Task: estimate the DD-r2SCANH with spin-orbit coupling result for Bi4Ge3O12 (space group I-43d).
Answer: calculated band gap 5.44 eV
Measurements on Bi4Ge3O12 (I-43d) find a band gap of 4.1 eV (eulytite, 298 K, approximate).

Task: estimate the HSE result for Sr3La4O9 (space group Cc).
Answer: HSE06 minimum same-k energy spacing from the lowest conduction band to the next near the conduction band minimum (up to 5 eV) 0.05 eV

Q: What does r²SCAN give for a neutral missing Se atom in CuGaSnSe4 (space group I-4, tetragonal) (under selenium-rich conditions)?
A: The energy of formation is 1.88 eV.

Q: What does HSE06 (on a learned potential's structures, which DFT didn't relax again where its forces were small, with any size correction from that potential's own relaxations, and in HSE06's lattice) give for CdZn4O5 (space group I-4m2, tetragonal) (remark: here with no correction for the supercell's size)?
A: The HSE06 diffusion barrier for interstitial copper along the most favourable path is 0.728 eV.

Q: What does r2SCAN+rVV10 give for Cu2ZnSiTe2Se2 (space group C2)?
A: The formation energy from the elements is -0.33 eV per atom.

Task: estimate the r²SCAN result for Ba3Sn2 (space group R-3, rhombohedral).
Answer: formation energy from the elements -0.73 eV per atom

Task: estimate the HSE result for RbCu2VS4 (space group Ama2).
Answer: calculated E_g^dir 2.23 eV and calculated electronic band gap E_g with SOC included 2.14 eV
Measurements on it find a band gap of 1.45 eV (optical measurement).

Q: What does r²SCAN give for Cu3Ru4O12 (space group Im-3, cubic)?
A: The ΔE for O2 release is 0.84 eV per molecule and the mass of O2 liberated in step 1 per unit mass of starting material is 2.0 %.

Q: What does r2SCAN+rVV10 give for titanium orthosilicate (space group F-43m, cubic)?
A: The average volume per atom is 20.4 Å³ per atom.

Q: What does r²SCAN give for double perovskite strontium aluminum niobate?
A: The mass density is 5.50 g/cm3, the energy relative to the most stable decomposition products is -47 meV/atom and the cohesive energy is 6.35 eV per atom.

Q: What does r²SCAN give for the (111) surface of Sc3ZrO (space group P4/mmm)?
A: The WF is 3.78 eV.

Task: estimate the HSEsol result for Cs16Hg7ZnI8Br24 (space group Cm, monoclinic).
Answer: average volume per atom 42.4 Å³ per atom

Q: What does r²SCAN give for the (111) surface of Ta3Zn3N (space group Fd-3m, cubic)?
A: The surface energy σ is 2.20 J m⁻².

Task: estimate the r²SCAN result for the (10-10) surface of Ba2NiSi3 (space group P-62m, hexagonal) (without spin polarization).
Answer: surface energy σ 0.74 J m⁻²

Task: estimate the HSE result for AlC4N2H4Br3 (space group C2/c, monoclinic).
Answer: calculated E_g^dir 3.67 eV and calculated electronic band gap E_g with SOC included 3.59 eV

Task: estimate the r²SCAN result for Hg6Cd (space group P4/mmm, tetragonal).
Answer: net magnetic moment μ 0.00 μB per atom

Task: estimate the r²SCAN result for LiEuH3 (space group Pm-3m, cubic).
Answer: modulus of rigidity 53 GPa and modulus of elasticity 116 GPa

Q: What does r2SCAN+rVV10 give for layered perovskite Sr2MoO4 (space group I4/mmm)?
A: The elongation of the equilibrium crystal habit is 1, the flatness of the equilibrium crystal shape is 1.16, the Wulff area fraction of the main facet family is 33 %, the weighted surface energy γ̄ (Wulff shape) is 1.26 J m⁻², the energy of formation of a 5 nm nanocrystal is -2.662 eV per atom and the sphericity of the equilibrium crystal shape is 0.91.

Task: estimate the RPBE result for the (0001) surface of SbTe (space group P-3m1, trigonal).
Answer: DFT-RPBE OH adsorption energy 1.34 eV

Task: estimate the r²SCAN result for CaFeO2 (space group P-42_1m, tetragonal).
Answer: lowest Γ-point optical vibrational wavenumber 93 1/cm

Q: What does r²SCAN give for the (001) surface of RbKCO3 (space group P2_1/c, monoclinic) (remark: perhaps lowered by a distortion)?
A: The surface energy σ is 0.30 J m⁻².

Q: What does r²SCAN give for Ti7WAl24 (space group P4/mmm, tetragonal)?
A: The bulk modulus B is 121 GPa.

Q: What does r²SCAN give for SrCu2GeSe4 (space group Ama2, orthorhombic)?
A: The net magnetic moment μ is 0.00 μB per atom.

Task: estimate the r²SCAN result for Li4Sr3Si2N6 (space group C2/m).
Answer: modulus of rigidity 67 GPa and modulus of elasticity 164 GPa

Task: estimate the r²SCAN result for the (010) surface of HoTlIn (space group Cmmm, orthorhombic).
Answer: surface energy σ 0.84 J m⁻²

Task: estimate the r²SCAN result for full-Heusler Co2CrAl.
Answer: mass density 7.19 g/cm3, energy relative to the most stable decomposition products 74 meV/atom, cohesive energy 4.33 eV per atom and Fermi-level density of states 0.53 per eV per atom

Task: estimate the a calculation of effective masses (r2SCAN on HSE06's structure, without spin-orbit coupling) result for Zn4SeS3 (space group I-42m, tetragonal).
Answer: electron density-of-states effective mass 0.18 m0, valence-band DOS effective mass 2.23 m0, average hole effective mass 0.78 m0, smallest splitting between the lowest and next conduction bands near the conduction band minimum 1.21 eV, m*_e along the lightest axis 0.18 m0 and effective electron mass m_n* in the direction of largest mass 0.18 m0

Q: What does r2SCAN+rVV10 give for Na4HgSe3 (space group Cc, monoclinic) (remark: with most of the surface rearranged)?
A: The elongation of the equilibrium crystal habit is 1.03.

Task: estimate the r2SCAN+rVV10 result for CsLi2PSe4 (space group I-42m).
Answer: average volume per atom 27.2 Å³ per atom

Q: What does r²SCAN give for NaNbS6 (space group Cc, monoclinic)?
A: The net magnetic moment μ is 0.00 μB per atom.

Q: What does r2SCAN+U give for Sr2CrMoO6 (space group C2/m)?
A: The mass density is 5.77 g/cm3 and the energy relative to the most stable decomposition products is -8 meV/atom.

Task: estimate the r²SCAN result for Ti4CO5 (space group C2, monoclinic).
Answer: formation energy from the elements -2.68 eV per atom